First-principles data

[CAM-B3LYP] SnTiO3 (space group P21/m), on the lattice of PbTiO3: calculated Eg = 6.24 eV [lab value: unstrained SnTiO3 (R-3): band gap = 1.82 eV (powder, diffuse reflectance)]
[DFT-HSE06] Sc3PdGa5 (space group P-62m): calculated Eg = 0.00 eV
[DFT-PBEsol] Sc2SbSe (space group P-6m2, No. 187): calculated Eg = 0.00 eV
[r2SCAN+D3(BJ)] Cs2ZnCl2Br2 (space group I4/mmm, No. 139): calculated Eg = 3.47 eV
[DFT-HSE06] rock-salt magnesium selenide, biaxially strained by +1.5% in the (110) plane: calculated Eg = 2.50 eV [lab value: unstrained MgSe (zincblende, F-43m): band gap = 4.0 eV]
[DFT-r2SCAN] WC-type molybdenum mononitride, +3.6% [11-20]/[0001] shear strain: calculated Eg = 0.00 eV [lab value: unstrained MoN (hexagonal, ordered, P63mc): band gap = 0 eV (a metal, no gap)]
[DFT-HSE06] Ga2AlNP2 (space group I-4m2, No. 119), [001] axis strained uniaxially by -1.5%: calculated Eg = 1.65 eV
[r2SCAN+rVV10+SOC] La10CuAu (space group I4/mmm, No. 139): calculated Eg = 0.00 eV
[HISS] HfP2 (space group P6/mmm): calculated Eg = 0.00 eV
[WC] BaAu2P4 (space group Fddd, No. 70), biaxially strained by -1% in the (010) plane (remark: doubtful: the gap is so narrow that the bands may be crossed or inverted): calculated Eg = 0.11 eV
[DFT-HSE06] CaLa2SnO6 (space group R3, No. 146), same cell size and shape as PbLa2SnO6: calculated Eg = 4.78 eV
[DFT-PBEsol] Ca2ZnO3 (space group Cc, No. 9): calculated Eg = 2.55 eV
[DFT (LDA)] RbCuO (space group Cmcm, No. 63): calculated Eg = 1.11 eV
[GLLB-SC] PbCd4Se5 (space group Imm2, No. 44): calculated Eg = 2.15 eV
[DFT-HSE06] BaZnIn3 (space group I4mm, No. 107): calculated Eg = 0.00 eV
[MS2] MoAl (space group Pm-3m, No. 221): calculated Eg = 0.00 eV
[revM06] HgSc2SeTe3 (space group P1, No. 1): calculated Eg = 3.36 eV
[DFT-r2SCAN] In2AlP2As (space group I-4m2, No. 119): calculated Eg = 1.37 eV
[PBEsol+DMFT] TiPd2Zn (space group I4/mmm, No. 139): calculated Eg = 0.00 eV
[DFT-HSE06] cubic Laves phase NbCr2, [110] axis strained uniaxially by -2.4%: calculated Eg = 0.00 eV
[DD-r2SCANH] Li4BaSb2 (space group R-3m, No. 166): calculated Eg = 1.33 eV
[HISS] TiZrC (space group R-3m): calculated Eg = 0.00 eV
[DFT-PBEsol] La4SnGe3 (space group Cm), -2% biaxial strain in the (010) plane: calculated Eg = 0.00 eV
[BEEF-vdW] SrAuSF (space group P4/nmm, No. 129): calculated Eg = 0.56 eV